First-principles data

crystal, space group, case, measured, functional, result
MgHfO3, P4mm, -, -, rev-vdW-DF2, calculated smallest direct gap 2.308 eV
ordered Sr0.5Ca0.5Ti2O5, P1, -1% biaxial strain in the (100) plane, -, PBEsol, calculated smallest direct gap 2.950 eV
RbK2Ag3C6 (rubidium potassium silver carbide), C2/m, -, -, HSE12, calculated smallest direct gap 4.060 eV
lithium orthotantalate (Li3TaO4), I-43m, -, "Li3TaO4 (alloy, Fm-3m): smallest direct gap = 4.95 eV (diffuse reflectance)", GW (G0W0 from r²SCAN), calculated smallest direct gap 6.942 eV; median energy of the optical transitions 12.07 eV